1. BaIrO3 in Pm-3m: PBE0 spin moment of iridium 0.47 μB
2. sodium iridate (Na2IrO3) in C2/m: r2SCAN+rVV10 spin moment of iridium 0.45 μB; vs measured: ordered moment 0.22 μB (single crystal, for Ir, single-crystal neutron diffraction)
3. B2 LuIr in Pm-3m: SCAN spin moment of iridium 0.00 μB
4. post-perovskite calcium iridate: rVV10 spin moment of iridium 0.38 μB
5. B2 YIr in Pm-3m: HSE06 spin moment of iridium 0.30 μB
6. ZrIr in Pm-3m: HSE06 spin moment of iridium 0.13 μB
7. HoIr in Pm-3m: AM05 (remark: 4f moments left out) spin moment of iridium 0.00 μB
8. α-lithium iridate: optB86b-vdW spin moment of iridium 0.51 μB; vs measured: ordered moment 0.4 μB (for Ir, 5.9 K, neutron powder diffraction)
9. rutile iridium dioxide: BLYP spin moment of iridium 0.00 μB